Simulation summary

According to HSE06 hybrid DFT, Au3V (space group Pm-3m) has a density of states within about 0.2 eV of the Fermi level of 0.353 states/eV per atom, a spin polarisation near the Fermi level of 7.32 %, a shear modulus (Hill average) of 33.63 GPa, a Young's modulus (Hill average) of 92.86 GPa, an elastic constant C11 of 163.4 GPa and an elastic constant C12 of 112.5 GPa.

According to r2SCANh, Ca2SrAs2 (space group P-3m1) (-1.2% (0001) biaxial strain) has a computed smallest direct gap of 2.751 eV.

According to PET-OMAD-S (machine-learned potential), Al4P3Sb (space group Amm2) (ε_[100] = -2.4%, uniaxial) has a volume of 22.1 Å³/atom.

At the PET-OMAD-S (machine-learned potential) level, GeSi3 (space group P3m1) shows a volume of 20.6 Å³/atom.

According to HISS+SOC, Nb2N (space group Pnnm) has a density of states within about 0.2 eV of the Fermi level of 0.366 states/eV per atom.

At the SevenNet-0 (machine-learned potential) level, InNi2Y (space group P63/mmc) (remark: without LO-TO splitting) shows a highest zone-center phonon of 170 cm-1.

According to DFT-LDA, GaNi4Nb (space group C2/m) ((010)-plane biaxial strain: +2%, cell clamped out of plane) has a density of states within about 0.2 eV of the Fermi level of 0.738 states/eV per atom.

At the DFT (PBEsol) level, Mg4CsPAs2 (space group P4/mmm) (at 4.5 GPa) (remark: doubtful) shows a mean electronic relative permittivity of 8.123 and a long-wavelength refractive index (mean over directions) of 2.850.

According to HSE06 hybrid DFT, Zn2ScLa (space group Fm-3m) (remark: doubtful: the average over energy may be far from the value at the Fermi level itself, and can even change the other way) has a density of states within about 0.2 eV of the Fermi level of 0.877 states/eV per atom.

According to HSEsol, Al6TeO12 (space group R-3) (remark: without LO-TO splitting) has a highest zone-center phonon of 843 cm-1.

According to PET-MAD-S 1.6 (machine-learned potential), Zn3PbSSe3 (space group Pmm2) has a volume of 25.2 Å³/atom.

According to r2SCAN meta-GGA, C40 MoSi2 has a volume of 13.3 Å³/atom. In experiments on MoSi2 (I4/mmm), the volume is 13.42 Å³/atom (diffraction).

At the DFT-LDA level, AlIr2Mn (space group Fm-3m) (same cell size and shape as MnCo2Al) shows a magnetic moment of 0.97 μB/atom.

At the MACE-MPA-0 (machine-learned potential) level, Ca2BaNa3P2Sb (space group Amm2) shows a transverse speed of sound in a polycrystal of 2.734 km/s and an elastic Debye temperature of 301.9 K.

According to DFT (PBEsol), Pb4Be2S3Se3 (space group C2/m) (remark: doubtful: the gap is so narrow that the bands may be inverted) has a hole mass (harmonic mean over directions) of 0.347 m_e.

At the HSE06 hybrid DFT level, A15 V3Ir (space group Pm-3n) (+1.5% uniaxial strain along [001]) shows a lowest optical phonon at the zone centre (negative if imaginary) of 145.4 cm⁻¹.

At the DFT (PBEsol) level, Cu3KS2 (space group P-3m1) shows a computed band gap of 1.16 eV. Measurements on Cu3KS2 (C2/m) find a band gap of 1.46 eV (powder, UV-vis absorption).

At the r2SCAN meta-GGA level, Ga2Se2Te (space group I41md) (-4.5% (110) biaxial strain) shows a volume of 27.5 Å³/atom. When unstrained Ga2Se2Te (I41md) is measured, the volume is 28.26 Å³/atom (diffraction).

At the HSE06 hybrid DFT level, hexagonal ZrO (space group P-62m) shows a volume of 12.7 Å³/atom. Experiment gives ZrO (Fm-3m) a volume of 12.33 Å³/atom (diffraction).

At the r2SCAN meta-GGA level, SnSiC (space group Imm2) (same cell size and shape as GeSiC) (remark: without LO-TO splitting) shows a highest zone-center phonon of 756 cm-1.

According to HSE06 hybrid DFT, LaScCu2 (space group Fm-3m) (remark: doubtful: it includes the strain energy of another functional's geometry) has a formation energy of -0.14 eV/atom.

At the PBEsol+D3(BJ) level, Ba2Ca4SeS5 (space group C2/m) shows a hole mass (harmonic mean over directions) of 0.471 m_e.

According to B3PW91, MgCsCl3 (space group Pm-3m) (same cell size and shape as CsCdCl3) has a computed smallest direct gap of 5.408 eV. As measured, unstrained MgCsCl3 (P63/mmc) has a band gap of 8.5 eV.

At the PET-OMAD-S (machine-learned potential) level, GaV4C2P (space group P-6m2) shows a formation energy of -0.70 eV/atom.